1. Fe1 Mn1 Ni2 in I-4m2, under biaxial strain of +1.2% in the (001) plane: DFT-PBEsol (remark: not the ground state) net spin moment 1.78 μ_B/atom
2. NiAs-type MnSe: B3LYP net spin moment 0.00 μ_B/atom
3. Fe1 Lu1 Te3 in Pm-3m: AM05 (remark: doubtful) net spin moment 0.58 μ_B/atom
4. Co1 Mo1 Si1 in F-43m: optB88-vdW (remark: doubtful: the smearing may have much effect on the result) net spin moment 0.00 μ_B/atom
5. Cr1 Ge2 Mo1 Se6, sheet: DFT-HSE06 (remark: not the ground state) net spin moment 0.60 μ_B/atom
6. O7 P2 V1 in P2_1/c, under biaxial strain of -2.4% in the (001) plane: DFT-PBEsol net spin moment 0.10 μ_B/atom
7. KLaNbRuO6 in F-43m, +1.5% uniaxial strain along [111]: DFT-r2SCAN (remark: doubtful) net spin moment 0.10 μ_B/atom
8. HfTiTa2O8 in C222: DFT-r2SCAN net spin moment 0.11 μ_B/atom
9. Sr2MnTeO6 in I4/m: DFT-HSE06 (remark: not the ground state) net spin moment 0.50 μ_B/atom
10. C1 Hg1 Ru3 in Pm-3m: DFT-PBE (remark: doubtful) net spin moment 0.17 μ_B/atom
11. YNiO3 in R3c, on the lattice of BiNiO3: DFT (LDA) net spin moment 0.12 μ_B/atom
12. Mn1 Nb1 P2 in P-3m1, 4.5 GPa: DFT-PBE net spin moment 0.46 μ_B/atom
13. B2 MnAu in Pm-3m, biaxially strained by +3% in the (111) plane, cell otherwise fixed: DFT-PBE net spin moment 0.00 μ_B/atom
14. westerveldite (FeAs), under biaxial strain of +1.5% in the (001) plane: DFT-PBEsol net spin moment 0.00 μ_B/atom
15. Cl3 Cr1, sheet, strained -1.5% along both in-plane axes: DFT-HSE06 net spin moment 0.75 μ_B/atom
16. Sr3ZrRuO7 in I4mm, at 4 GPa: r2SCAN+D3(BJ) net spin moment 0.17 μ_B/atom
17. Co6 Cu4 O12 S1 in Fmm2: PBE+U net spin moment 0.00 μ_B/atom
18. Ba3 Ni1 O6 Sc1 in R-3c: DFT-r2SCAN net spin moment 0.09 μ_B/atom
19. Co1 Ni1 Si2 in Pmm2, uniaxial [001] strain of -1.5%: WC net spin moment 0.07 μ_B/atom
20. NiFe in R-3m: DFT-PBE net spin moment 1.54 μ_B/atom; vs expt.: NiFe (alloy, Fm-3m): saturation moment per atom = 1.64 μB (magnetic induction)
21. L12 Fe3Ga, AFM, alternating (111) planes: PW91 net spin moment 0.00 μ_B/atom
22. FeSb2F12 in I-42d: DFT-r2SCAN net spin moment 0.27 μ_B/atom
23. Ni1 Si1 V1 in F-43m: DFT-PBE net spin moment 0.28 μ_B/atom
24. Bi1 Fe1 O3 in R3c, magnetic ordering: ferromagnetic: DFT-PBE net spin moment 0.64 μ_B/atom; vs expt.: Bi1 Fe1 O3 (perovskite): saturation moment per atom = 0.01 μB (in a saturating field, 5 K, weak ferromagnetism of canted antiferromagnet, epitaxial film, SQUID magnetometry)
25. cubic GdNiSb: LAK net spin moment 2.33 μ_B/atom
26. Fe1 Ga4 O8 Zn1 in F-43m, 9 GPa: revTPSS net spin moment 0.29 μ_B/atom
27. Fe2PtNiB2 in Fmm2: r2SCAN+rVV10 net spin moment 0.88 μ_B/atom
28. B6 Co13 Fe8 V2 in Fm-3m: DFT-PBE net spin moment 0.92 μ_B/atom
29. TiReS2Se2 in P-6m2, on the lattice of WReS2Se2: PBE+D3(BJ) net spin moment 0.00 μ_B/atom
30. Fe1 Mn1 Ni1 Pt1 in P4mm: DFT (LDA) (remark: doubtful: it relaxed to a cell whose proportions differ from the given one's by over 8%) net spin moment 1.13 μ_B/atom
31. Ni1 O1 in R-3m, under biaxial strain of +3% in the (0001) plane: PBE+rVV10L+U net spin moment 0.00 μ_B/atom
32. Al2 Cu3 Fe1 in Pnma: DFT-PBE net spin moment 0.00 μ_B/atom